First-principles data

Q: What does PET-MAD-S 1.6 (machine-learned potential) give for LiLuTe2 (space group P-3m1, No. 164)?
A: The cell volume per atom is 27.4 Å3/atom.

Q: What does PET-OMat-S (machine-learned potential) give for Cu2GeSeTe2 (space group Imm2)?
A: The cell volume per atom is 25.7 Å3/atom.

Task: estimate the DFT (r2SCAN) result for NbWMo3 (space group I4mm, No. 107).
Answer: cell volume per atom 16.1 Å3/atom

Task: estimate the EAM (force field) result for CoPd3PtNi4 (space group Fmm2, No. 42).
Answer: cell volume per atom 12.7 Å3/atom

Q: What does DFT-PBEsol give for Al5P2As2Sb (space group R3m, No. 160)?
A: The cell volume per atom is 23.0 Å3/atom.

Task: estimate the HSE06+D3 result for In2AlGa3Te5Se (space group Cm, No. 8).
Answer: cell volume per atom 31.6 Å3/atom

Experimentally, Zr3Sn (Pm-3n) has a volume of 22.31 Å³/atom (diffraction).
Q: What does BLYP give for Zr3Sn (space group Pm-3m, No. 221)?
A: The cell volume per atom is 23.4 Å3/atom.

Q: What does DFT-PBEsol give for AgGaOS (space group P2_1/c, No. 14)?
A: The cell volume per atom is 17.9 Å3/atom.

Q: What does DFT-PBEsol give for La3In2Ga2 (space group C2/m, No. 12)?
A: The cell volume per atom is 27.6 Å3/atom.

Task: estimate the DFT (r2SCAN) result for MgAg3Ga3 (space group R-3m, No. 166).
Answer: cell volume per atom 18.9 Å3/atom

Task: estimate the DFT-PBEsol result for Hf10Ga6N (space group P-31m, No. 162).
Answer: cell volume per atom 17.8 Å3/atom

Q: What does hybrid DFT (HSE06) give for Ca2LuSbO6 (space group R-3, No. 148)?
A: The cell volume per atom is 13.1 Å3/atom.

Q: What does r²SCAN+D3(BJ) give for TaWS4 (space group Pmmn, No. 59)?
A: The cell volume per atom is 18.7 Å3/atom.

Task: estimate the DFT-PBEsol result for Cs6K4CuAgSb4 (space group P2/m, No. 10).
Answer: cell volume per atom 39.4 Å3/atom

Q: What does PET-MAD-S 1.6 (machine-learned potential) give for Mg2ZrRh (space group P4mm, No. 99) (remark: doubtful: it relaxed to a cell whose proportions differ from the given one's by over 8%)?
A: The cell volume per atom is 19.4 Å3/atom.

Task: estimate the r²SCAN+D3(BJ) result for Ag4SnSb (space group P4/mmm).
Answer: cell volume per atom 19.9 Å3/atom